Task: estimate the DFT (LDA) result for InSbS2 (R3m, no. 160) ((0001) biaxial strain, ε = +1.5%).
Answer: theoretical band gap 0.66 eV

Task: estimate the DFT (r2SCAN) result for BaVCoP2 (I-4m2, no. 119) (under 1.5 GPa).
Answer: theoretical band gap 0.00 eV

Task: estimate the hybrid DFT (HSE06) result for GaInPAs (Pmm2, no. 25) (under 0.5 GPa).
Answer: theoretical band gap 1.17 eV

Task: estimate the hybrid DFT (HSE06) result for aluminum diboride (P6/mmm, no. 191).
Answer: theoretical band gap 0.00 eV

Task: estimate the SCAN result for LaRuSnSi (P21/m) (on the lattice of LaRuGeSi).
Answer: theoretical band gap 0.00 eV

In experiments on HfN (Fm-3m), the band gap is 0 eV (a metal, no gap).
Task: estimate the hybrid DFT (HSE06) result for HfN (P63/mmc).
Answer: theoretical band gap 0.00 eV

Q: What does SCAN+rVV10 give for Sc2PdSb3 (P-4m2, no. 115)?
A: The theoretical band gap is 0.00 eV.

Task: estimate the hybrid DFT (HSE06) result for Cu3PTe2S2 (Pc, no. 7).
Answer: theoretical band gap 0.87 eV

Q: What does M06-SX give for MgHg2Se3 (P-3m1, no. 164)?
A: The theoretical band gap is 0.00 eV.

Task: estimate the PBE0 result for In5As3S3 (Pmm2, no. 25) ((010) biaxial strain, ε = +3.6%).
Answer: theoretical band gap 1.54 eV

Task: estimate the CAM-B3LYP result for α-CF4 (C2/c) (at 8 GPa).
Answer: theoretical band gap 16.27 eV

Task: estimate the evGW0@r2SCAN result for cesium silver indium chloride double perovskite (Fm-3m, no. 225).
Answer: theoretical band gap 2.97 eV

Task: estimate the HISS result for Ta3Pd2PtIn3 (P-62m, no. 189).
Answer: theoretical band gap 0.00 eV

Task: estimate the rSCAN result for Ga5As2Sb3 (I-4m2).
Answer: theoretical band gap 0.34 eV

Task: estimate the DFT (LDA) result for WIrO4 (Cmmm, no. 65) ((100) biaxial strain, ε = +0.5%).
Answer: theoretical band gap 0.00 eV

Experimentally, Kr (solid, Fm-3m) has a band gap of 11.61 eV.
Q: What does HSE06+D3 give for Kr (Im-3m)?
A: The theoretical band gap is 8.64 eV.

Q: What does hybrid DFT (HSE06) give for La4SbP2S (P2/m, no. 10)?
A: The theoretical band gap is 0.00 eV.

Measurements on Ag2ZnSiS4 (Pc) at ambient pressure find an optical gap of 3.28 eV (at an unstated temperature, by diffuse reflectance spectroscopy).
Q: What does r2SCANh give for wurtz-kesterite Ag2ZnSiS4 (under 1.5 GPa)?
A: The theoretical band gap is 2.97 eV.

Task: estimate the DFT (r2SCAN) result for Rh2Al2Si (P-3m1, no. 164) (at the lattice parameters of Co2Al2Si).
Answer: theoretical band gap 0.00 eV

When unstrained BeTe (F-43m) is measured, the band gap is 2.8 eV (indirect).
Q: What does HLE17 give for beryllium telluride (F-43m, no. 216) ((111) biaxial strain, ε = +0.8%)?
A: The theoretical band gap is 3.14 eV.

Task: estimate the DFT-PBEsol result for Al5P2As3 (I-4m2, no. 119) (under 1 GPa).
Answer: theoretical band gap 1.27 eV

Task: estimate the OFR2 result for HfTiTa2Se2Te6 (P1, no. 1).
Answer: theoretical band gap 0.00 eV

Q: What does DFT-PBEsol give for B5P2AsSb2 (P1) (P1 order with 67% unlike pairs)?
A: The theoretical band gap is 0.88 eV.

As measured, unstrained Cu3N (anti-ReO3, Pm-3m) has an optical gap of 1.92 eV (UV-vis absorption).
Q: What does hybrid DFT (HSE06) give for cubic copper(I) nitride ((110) biaxial strain, ε = -0.8%)?
A: The theoretical band gap is 0.82 eV.

Q: What does GW (G₀W₀@r2SCAN) give for HgZn5Se2Te4 (P3m1, no. 156)?
A: The theoretical band gap is 0.80 eV.

Q: What does N12 give for C6N12O16 (P21/c, no. 14)?
A: The theoretical band gap is 2.76 eV.

Q: What does DFT-PBEsol give for Rb2MgH4 (I4/mmm, no. 139)?
A: The theoretical band gap is 3.14 eV.

Task: estimate the PBEsol+DMFT result for Na3Mn2BiO6 (C2/m, no. 12) (under 10 GPa).
Answer: theoretical band gap 2.12 eV

Measurements on unstrained SnO (P4/nmm) find a band gap of 0.7 eV.
Q: What does MVS give for α-tin monoxide (P4/nmm, no. 129) (uniaxially strained by +1.2% along [110]) (remark: doubtful: the gap is so narrow that the bands may be crossed or inverted)?
A: The theoretical band gap is 0.04 eV.

Q: What does HISS give for Hf2ZrCo (Cmc21, no. 36) (uniaxially strained by -0.8% along [100])?
A: The theoretical band gap is 0.00 eV.

Task: estimate the r2SCANh result for Mg2Cd6S5Se3 (P3m1, no. 156).
Answer: theoretical band gap 1.96 eV

Q: What does hybrid DFT (HSE06) give for Pt2CoNiGe2 (P-4m2, no. 115)?
A: The theoretical band gap is 0.00 eV.